Computed values

[PET-MAD-S 1.6 (machine-learned potential)] Ga2AlNSb2 (I-4m2): elastic constant C44 = 34.91 GPa
[PET-MAD-S 1.6 (machine-learned potential)] Na4BaS2Cl2 (P4/mmm): elastic constant C44 = 6.55 GPa, VRH Poisson's ratio = 0.327, aggregate compressional wave velocity VP = 3.934 km s⁻¹, transverse wave speed cT in a polycrystalline solid = 1.996 km s⁻¹, elastic Debye temperature θD = 214.9 K
[GFN1-xTB (tight binding)] hexagonal diamond Si (P63/mmc): elastic constant C44 = 34.63 GPa, VRH Poisson's ratio = 0.272, hardness (Vickers, empirical estimate) = 6.741 GPa, aggregate compressional wave velocity VP = 8.201 km s⁻¹, transverse wave speed cT in a polycrystalline solid = 4.592 km s⁻¹, elastic Debye temperature θD = 542.8 K; vs experiment: Si (Fd-3m): microindentation hardness 11.27 GPa, longitudinal speed of sound 8.47 km/s, transverse speed of sound 5.34 km/s; Si (diamond, Fd-3m): Poisson's ratio 0.27 (single crystal, 300 K), Debye temperature 650 K (0 K)
[EAM (force field)] alpha-titanium (P6_3/mmc): elastic constant C44 = 36.39 GPa; vs experiment: C44 46.7 GPa (hexagonal, single crystal, 293 K)
[PET-OMAD-S+D3(BJ) (machine-learned potential)] Al3SbAs2 (P3m1): elastic constant C44 = 29.05 GPa
[SevenNet-l3i5+D3(BJ) (machine-learned potential)] Li2SbOF5 (P31): elastic constant C44 = 37.23 GPa, VRH Poisson's ratio = 0.237, aggregate compressional wave velocity VP = 4.886 km s⁻¹, transverse wave speed cT in a polycrystalline solid = 2.870 km s⁻¹, elastic Debye temperature θD = 426.5 K
[GGA-PBE] Ga2AlAs2Sb (P3m1): elastic constant C44 = 31.05 GPa, VRH Poisson's ratio = 0.246, hardness (Vickers, empirical estimate) = 5.135 GPa, aggregate compressional wave velocity VP = 4.636 km s⁻¹, transverse wave speed cT in a polycrystalline solid = 2.689 km s⁻¹, elastic Debye temperature θD = 300.8 K
[SevenNet-0+D3(BJ) (machine-learned potential)] SbScSe2Te (R3m) (remark: doubtful: it relaxed to a cell whose proportions differ from the given one's by over 8%): elastic constant C44 = 9.72 GPa, VRH Poisson's ratio = 0.380
[GFN1-xTB (tight binding)] Pb3GeSe4 (P4/mmm): elastic constant C44 = 13.49 GPa, VRH Poisson's ratio = 0.296, aggregate compressional wave velocity VP = 3.644 km s⁻¹, transverse wave speed cT in a polycrystalline solid = 1.961 km s⁻¹, elastic Debye temperature θD = 225.2 K
[MACE-MPA-0 (machine-learned potential)] ordered HfS1.75Te0.25 (R3m): elastic constant C44 = 23.75 GPa
[r²SCAN] Heusler TiRu2Al (Fm-3m): elastic constant C44 = 98.99 GPa, VRH Poisson's ratio = 0.306, aggregate compressional wave velocity VP = 6.592 km s⁻¹, transverse wave speed cT in a polycrystalline solid = 3.487 km s⁻¹, elastic Debye temperature θD = 483.1 K
[GGA-PBE] niobium arsenide (I4_1md) (remark: doubtful): elastic constant C44 = 57.59 GPa, VRH Poisson's ratio = 0.307, aggregate compressional wave velocity VP = 5.708 km s⁻¹, transverse wave speed cT in a polycrystalline solid = 3.010 km s⁻¹, elastic Debye temperature θD = 384.3 K; vs experiment: Debye temperature 450 K (Weyl semimetal phase, single crystal, calorimetric, thermal relaxation calorimetry)